{"formula": "HfPdCuIn", "sg": "F-43m", "case": "Ni incorporated on the Pd sublattice, substituted fraction x = 1/8", "xc": "r2SCAN", "lattice constant a [angstrom]": 6.436, "mean dopant–neighbour distance over the 8 closest atoms [angstrom]": 2.726, "relative change in volume per atom [%]": -0.973}
{"formula": "W4AlSe8", "sg": "F-43m", "case": "Cl incorporated on the Se sublattice (4-fold site), substituted fraction x = 1/16", "xc": "r2SCAN", "lattice constant a [angstrom]": 10.24, "mean dopant–neighbour distance over the 4 closest atoms [angstrom]": 2.786, "relative change in volume per atom [%]": 0.412}
{"formula": "Mg3WN4", "sg": "Pmn21", "measured": "a = 6.751, b = 5.854, c = 5.232 Å (295 K, laboratory powder XRD, on the paper's own axes)", "xc": "r2SCAN", "lattice constant a [angstrom]": 6.734, "cell length b [angstrom]": 5.821, "unit-cell parameter c [angstrom]": 5.243}
{"formula": "γ-TiAl", "case": "Zr incorporated on the Al sublattice, substituted fraction x = 1/16", "xc": "r2SCAN", "lattice constant a [angstrom]": 2.846, "unit-cell parameter c [angstrom]": 4.028, "mean dopant–neighbour distance over the 12 closest atoms [angstrom]": 2.887, "relative change in volume per atom [%]": 1.607}
{"formula": "MgCu6Zn6", "sg": "P6/mmm", "xc": "r2SCAN", "lattice constant a [angstrom]": 4.923, "unit-cell parameter c [angstrom]": 8.388, "calculated density [g/cm^3]": 7.525, "mean NN distance [angstrom]": 2.532, "minimum nearest-neighbour distance [angstrom]": 2.462}
{"formula": "MgPt5Ga", "sg": "P4/mmm", "case": "As incorporated on the Ga sublattice, substituted fraction x = 1/4", "xc": "r2SCAN", "lattice constant a [angstrom]": 3.923, "unit-cell parameter c [angstrom]": 7.223, "mean dopant–neighbour distance over the 8 closest atoms [angstrom]": 2.538, "relative change in volume per atom [%]": -0.134}
{"formula": "YRh2B2C", "sg": "I4/mmm", "xc": "r2SCAN", "lattice constant a [angstrom]": 3.767, "unit-cell parameter c [angstrom]": 10.35, "calculated density [g/cm^3]": 7.422, "mean NN distance [angstrom]": 1.917, "minimum nearest-neighbour distance [angstrom]": 1.494}
{"formula": "ZrPtGa", "sg": "P-62c", "measured": "a = 7.145, c = 7.063 Å (X-ray diffraction)", "xc": "r2SCAN", "lattice constant a [angstrom]": 7.154, "unit-cell parameter c [angstrom]": 7.126}
{"formula": "Mg2IrSi2", "sg": "P4/mbm", "xc": "r2SCAN", "lattice constant a [angstrom]": 6.216, "unit-cell parameter c [angstrom]": 4.162, "calculated density [g/cm^3]": 6.133, "mean NN distance [angstrom]": 2.488, "minimum nearest-neighbour distance [angstrom]": 2.345}
{"formula": "Zr2RuZn", "sg": "P4/mmm", "xc": "r2SCAN", "lattice constant a [angstrom]": 3.273, "unit-cell parameter c [angstrom]": 6.672}
{"formula": "Nb2B3", "sg": "C2/c", "case": "Ta substituting for Nb (12-fold site), 1 in 20", "xc": "r2SCAN", "lattice constant a [angstrom]": 3.307, "cell length b [angstrom]": 19.49, "unit-cell parameter c [angstrom]": 3.127, "mean dopant–neighbour distance over the 12 closest atoms [angstrom]": 2.450, "relative change in volume per atom [%]": -0.076}
{"formula": "elpasolite Rb2NaCuF6", "case": "Cd incorporated on the Cu sublattice, substituted fraction x = 1/4", "xc": "r2SCAN", "lattice constant a [angstrom]": 8.451, "mean dopant–neighbour distance over the 6 closest atoms [angstrom]": 2.114, "relative change in volume per atom [%]": 3.853}